Simulation summary

Compound, Symmetry, System, Theory, Remark, Result, experiment
CuIn2Se4, I-4, -, r2SCAN+rVV10, -, modulus of elasticity in shear 14 GPa; E-modulus 37 GPa, -
rhombohedral silver nitrate, "R3c, No. 161", -, DFT-HSE06, -, computed electronic band gap 3.6 eV, -
stannite CZTS, -, -, r2SCAN+rVV10, -, B0 81 GPa, "Cu2ZnSnS4 (ordered kesterite, I-4): bulk modulus = 74 GPa (300 K, high-pressure powder XRD)"
X2-yttrium orthosilicate, "C2/c, No. 15", Mgᵢ, "the study of a defect (r2SCAN, against HSE06's band edges)", -, ΔHf of the defect at EF = E_VBM + Eg/2 in its most favorable growth limit 0.37 eV; midgap interstitial formation energy E_form relative to the elemental phase -0.64 eV, -
orthorhombic FeCo₂Sn₃, "Pmma, No. 51", (010) facet, DFT-r2SCAN, -, E_surf 0.9 J/m², -
trigonal LaCuCdP₂, "P3m1, No. 156", -, DFT-HSE06, -, computed Eg^dir 1.51 eV; computed electronic band gap Eg with SOC included 0.55 eV, -
ZrIr, Cmcm, (101) surface, DFT-r2SCAN, -, E_surf 1.9 J/m², -
monoclinic Cd₃Ta₂O₈, "C2/c, No. 15", -, DFT-r2SCAN, -, B0 93 GPa, -
xilingolite (Pb₃Bi₂S₆), -, -, r2SCAN+rVV10, -, crystallographic density Dx 7.10 g/cc; signed distance to the hull of all other phases (positive above) 4 meV/atom; atomization energy per atom 3.56 eV/atom, "density = 7.08 g/cm³ (xilingolite, monoclinic, natural mineral, measured directly)"
SrCa2O3, P-3m1, -, an optimally tuned hybrid with spin-orbit coupling, -, computed electronic band gap 6.0 eV, -
Sc3Pb, I4/mmm, -, DFT-r2SCAN, -, modulus of elasticity in shear 41 GPa; E-modulus 102 GPa, -
B2 YRh, Pm-3m, -, DFT-r2SCAN, -, crystallographic density Dx 7.98 g/cc; signed distance to the hull of all other phases (positive above) -81 meV/atom; atomization energy per atom 5.65 eV/atom; DOS at EF 0.43 per eV per atom, -
double perovskite Sr₂CeIrO₆, -, -, DFT-r2SCAN, the magnetic order is undecided, maximum magnetic moment on an individual atom 0.48 Bohr magnetons; magnetization 0.08 T; abs((N_↑ − N_↓)/(N_↑ + N_↓)) at EF 100 %; magnetic energy difference ΔE = E_other − EFM (lowest-energy other order) 4 meV per magnetic atom, -
orthorhombic trinickel boride, "Pnma, No. 62", non-spin-polarized, DFT-r2SCAN, -, crystallographic density Dx 8.48 g/cc; atomization energy per atom 5.28 eV/atom; DOS at EF 0.65 per eV per atom, Ni3B (Pnma): density = 8.17 g/cm³ (298 K)
monoclinic Ti₅Te, "C2/m, No. 12", -, DFT-r2SCAN, -, maximum magnetic moment on an individual atom 0.67 Bohr magnetons; magnetization 0.00 T; abs((N_↑ − N_↓)/(N_↑ + N_↓)) at EF 0.00 %; magnetic energy difference ΔE = E_other − EFM (lowest-energy other order) -14 meV per magnetic atom, -
Laves phase CsBi₂, -, -, r2SCAN+rVV10, -, computed electronic band gap 0.0 eV, "band gap = 0 eV (a metal, no gap)"
orthorhombic BaIn₂O₄, "Pnma, No. 62", -, DFT-r2SCAN, -, formation enthalpy -2.2 eV/atom, -
tetragonal Ho₂NiAl₈, "P4/mmm, No. 123", -, DFT-r2SCAN, -, B0 94 GPa, -
tetragonal Y₃PtAg₂, "P4/mmm, No. 123", -, DFT-r2SCAN, -, modulus of elasticity in shear 31 GPa; E-modulus 83 GPa, -
cubic Nb₃Mo, "Fm3̄m, No. 225", (111) facet, DFT-r2SCAN, -, vacuum work function 3.8 eV, -
D03 Ta₃W, "Fm3̄m, No. 225", -, r2SCAN+rVV10, -, crystallographic density Dx 17.52 g/cc; signed distance to the hull of all other phases (positive above) 23 meV/atom; atomization energy per atom 8.40 eV/atom; DOS at EF 0.96 per eV per atom, -
PdBi, P63/mmc, -, DFT-r2SCAN, -, formation enthalpy -0.3 eV/atom, -
Sr2ZnN2, I4/mmm, -, an optimally tuned hybrid (PBE-based), -, optimally tuned short-range exact-exchange fraction 14.9 %; spread of the WF selected for tuning 2.24 Å², -
monoclinic AgCd₂InS₄, "Cm, No. 8", -, r2SCAN+rVV10, -, crystallographic density Dx 4.85 g/cc; signed distance to the hull of all other phases (positive above) 27 meV/atom; atomization energy per atom 3.24 eV/atom, -
Ti2Ta3W, P-1, -, DFT-r2SCAN, -, crystallographic density Dx 13.17 g/cc; signed distance to the hull of all other phases (positive above) 36 meV/atom; atomization energy per atom 6.84 eV/atom; DOS at EF 1.15 per eV per atom, -
Cd2GeSiP4, I-4, -, DFT-r2SCAN, -, crystallographic density Dx 4.28 g/cc; signed distance to the hull of all other phases (positive above) -1 meV/atom; atomization energy per atom 3.26 eV/atom, -
titanium aluminum carbide 312 MAX phase, -, Si at infinite dilution, DFT-PBEsol, -, solution energy of Si on the C site 1.72 eV; E_sol(Si_C) at the solubility limit 3.22 eV; volume change per Si atom substituting for C 11.6 Å3, -
Ni7PtSi8, P-1, "neutral Pt vacancy, Pt-rich", DFT-r2SCAN, -, ΔEf 2.6 eV, -
tetragonal Pt₃Cd₂, "P4/m, No. 83", (111) facet, DFT-r2SCAN, -, E_surf 1.4 J/m², -
orthorhombic ZrMoN₂, "Pnma, No. 62", (212) facet, DFT-r2SCAN, -, vacuum work function 3.4 eV, -
Sc2SiSe4, Fd-3m, -, r2SCAN+rVV10, -, magnetization M 0.0 μB/atom, -
CaNiAl4, Cmcm, -, DFT-r2SCAN, -, Fermi velocity (RMS average) 7.86 10⁵ m/s; unscreened plasma frequency along a 6.22 eV; plasma energy along the b direction 3.84 eV; Drude plasma frequency for E ∥ c 5.36 eV, -